DFT results

At the LDA level, TiN shows a mean atomic volume of 9.1 Å3/atom. Measurements on it find a volume of 9.49 Å³/atom (diffraction).
At the r²SCAN+rVV10 level, La2Te4U (space group I-42d, no. 122) shows a mean atomic volume of 31.5 Å3/atom.
At the HSE06 level, Sr<sub>7</sub>W<sub>16</sub>SbO<sub>48</sub> (space group No. 1) shows a mean atomic volume of 13.9 Å3/atom.
According to r2SCAN, Ba<sub>7</sub>Al<sub>4</sub>Ge<sub>9</sub> (space group No. 42) has a mean atomic volume of 29.1 Å3/atom.
At the r²SCAN+rVV10 level, Zr<sub>3</sub>Cd<sub>3</sub>O (space group No. 227) shows a mean atomic volume of 18.2 Å3/atom.
According to r2SCAN, V<sub>3</sub>GeC<sub>2</sub> (space group No. 194) has a mean atomic volume of 10.8 Å3/atom.
At the revTPSS level, Hf<sub>2</sub>AlN MAX phase (space group No. 194) shows a mean atomic volume of 15.5 Å3/atom.
At the r2SCAN level, Ti3Al (space group P63/mmc) shows a mean atomic volume of 16.6 Å3/atom. In the lab, it shows a volume of 16.72 Å³/atom (300 K, diffraction).
According to PBEsol, beta-PdCu has a mean atomic volume of 13.0 Å3/atom. Experiment gives PdCu (Pm-3m) a volume of 13.34 Å³/atom (diffraction).
According to optB86b-vdW, BiOS (space group No. 64) has a mean atomic volume of 18.4 Å3/atom.
According to r2SCAN, Tb2MgGa2 (space group P4/mbm) has a mean atomic volume of 23.4 Å3/atom.
According to r2SCAN, MgNiSi<sub>2</sub>O<sub>6</sub> (space group No. 15) has a mean atomic volume of 10.0 Å3/atom.
At the HSE06 level, RbGe<sub>3</sub>NbO<sub>9</sub> (space group No. 188) shows a mean atomic volume of 15.9 Å3/atom. When it is measured, the volume is 15.52 Å³/atom (diffraction).
At the PBEsol level, Zr<sub>4</sub>PdCd (space group No. 123) shows a mean atomic volume of 20.6 Å3/atom.
At the r²SCAN+U level, SrNi<sub>4</sub>O<sub>8</sub> (space group No. 166) shows a mean atomic volume of 12.8 Å3/atom.
At the r²SCAN+rVV10 level, MgHgTe<sub>2</sub> (space group No. 115) shows a mean atomic volume of 34.0 Å3/atom.
At the r2SCAN level, Tm4Ge3Si (space group Pmm2) shows a mean atomic volume of 21.2 Å3/atom.
According to r²SCAN+rVV10, zircon-type ScAsO<sub>4</sub> has a mean atomic volume of 11.4 Å3/atom.
At the HSE06 level, Li<sub>3</sub>Ca<sub>2</sub>SbO<sub>6</sub> (space group No. 12) shows a mean atomic volume of 11.6 Å3/atom.
At the r²SCAN+rVV10 level, K<sub>4</sub>ThO<sub>4</sub> (space group No. 114) shows a mean atomic volume of 20.2 Å3/atom.
At the rev-vdW-DF2 level, Cs<sub>2</sub>SiAs<sub>2</sub> (space group No. 72) shows a mean atomic volume of 35.2 Å3/atom. When it is measured, the volume is 35.06 Å³/atom (diffraction).
According to r2SCAN, MoMnB2 (space group Pmmn) (no spin) has a mean atomic volume of 9.2 Å3/atom.
According to r2SCAN, DyCuPb (space group No. 186) has a mean atomic volume of 22.2 Å3/atom.
According to r2SCAN, TaNbTc<sub>2</sub> (space group No. 225) has a mean atomic volume of 16.0 Å3/atom.